| compound | space group | system | functional | remark | result | measured |
|---|---|---|---|---|---|---|
| NiCoGeSi | P21/m | - | MACE-MPA-0 (machine-learned potential) | without LO-TO splitting | top optical phonon 359 cm-1 | - |
| ordered Sr0.25Ca0.75O | R-3m | - | rigid-ion Morse (force field) | - | bulk modulus 107 GPa | - |
| ordered Sb2Se1.5Te1.5 | Pm | neutral missing Se atom (site 5 of 6), 40-atom supercell | r2SCAN+rVV10 | - | calculated widest gap near the Fermi level 0.265 eV; calculated gap between filled and empty levels 0.265 eV | undoped Sb2Se1.5Te1.5 (alloy): optical gap 0.09 eV (optical properties) |
| Bi4AsTe2Se2Br | Cm | - | PET-OMat-S+D3(BJ) (machine-learned potential) | - | energy of formation -0.3 eV/atom | - |
| stannite-type InZn2CuSe4 | - | neutral missing Se atom, 32 atoms per supercell, pure elements as reference | PET-OMat-S (machine-learned potential) | - | defect formation energy 2.4 eV | - |
| L12 Fe3Al | Pm-3m | - | PBE | - | density of states within about 0.2 eV of the Fermi level 0.576 states/eV per atom; mean Fermi velocity 2.898 10⁵ m/s; spin polarisation near the Fermi level -19.22 %; largest spin moment on one atom 2.288 μB | Fe3Al (Fm-3m): ordered moment 1.5 μB (for Fe) |
| silver bismuth chloride (AgBiCl4) | - | 2D sheet | HSE06@PBE | - | electron affinity 4.2 eV | - |
| PbMgSeTe | R3m | neutral missing Te atom, 28-atom supercell | r2SCAN | - | mean outward shift of the defect site's first shell of neighbours -0.075 Å; largest shift of a host atom 0.397 Å | - |
| ordered PbS0.5Se0.5 | R-3m | neutral missing S atom, 28-atom supercell | HSE06@PBE | - | calculated widest gap near the Fermi level 0.737 eV; calculated gap between filled and empty levels 0.737 eV | undoped PbS0.5Se0.5 (alloy, Fm-3m): band gap 0.33 eV (300 K) |
| (11-20)-oriented WC-type tantalum monocarbide surface | - | d_slab = 9.1 Å | PBEsol | - | density of states within about 0.2 eV of the Fermi level 0.557 states/eV per atom | - |
| platinum cobalt silicide (PtCo2Si6) | Immm | (001) face, d_slab = 5.8 Å | r2SCAN | - | surface energy 1.9 J/m2 | - |
| (11-20)-oriented ordered InP0.5As0.5 surface | P3m1 | d_slab = 8.4 Å | PBEsol | - | ionization energy 5.3 eV | - |
| MgNiCr2O8 | C2/m | - | PBE+U | - | net moment 0.2 μB/atom | - |
| W2MoS3Se3 | - | 2D sheet | HSEsol | doubtful | electron affinity 4.1 eV | - |
| ordered Si0.5Ge0.375Sn0.125 | P3m1 | - | PBE | - | lattice constant a 4.034 Å; lattice constant c 13.29 Å | - |
| (001)-oriented AuCd-type PtMo surface | - | d_slab = 14.7 Å | MACE-MPA-0 (machine-learned potential) | - | surface energy 2.2 J/m2 | - |
| iron cobalt nickel boride (Fe6CoNiB8) | Pm | - | revPBE | - | net moment 0.4 μB/atom | - |
| rock-salt lithium fluoride | - | - | PBEsol | - | volume 8 Å³/atom | volume 8.17 Å³/atom (diffraction) |
| (100)-oriented C16 CuAl2 surface | - | d_slab = 12.2 Å | PBE | - | surface energy 1.3 J/m2 | - |
| WSeTe | R3m | - | PBE+D3(BJ) | - | energy of formation -0.3 eV/atom | - |
| HfTiO4 | I41md | - | MACE-MPA-0+D3(BJ) (machine-learned potential) | - | energy of formation -3.5 eV/atom | HfTiO4 (orthorhombic alpha-PbO2 type, disordered, Pbcn): formation enthalpy -2034 kJ/mol (powder, 298 K, oxide-melt solution calorimetry with tabulated oxide enthalpies) |
| Sn2Ge3CSi4 | Cm | - | r2SCAN | doubtful: the cell and its end members may not have kept one structure | energy of mixing from SnGe2Si2 and SnC2Si2 in the Cm structure 93.34 meV/atom | - |
| ordered In0.75Ga0.25Se | Cm | - | SevenNet-0+D3(BJ) (machine-learned potential) | - | lowest optical phonon at the zone centre (negative if imaginary) 31.98 cm⁻¹ | - |
| In6P3AsSb2 | P3m1 | neutral antisite Sb on the P sublattice (site 2 of 3), 36-atom supercell | PBE | - | mean outward shift of the defect site's first shell of neighbours 0.200 Å; largest shift of a host atom 0.244 Å | - |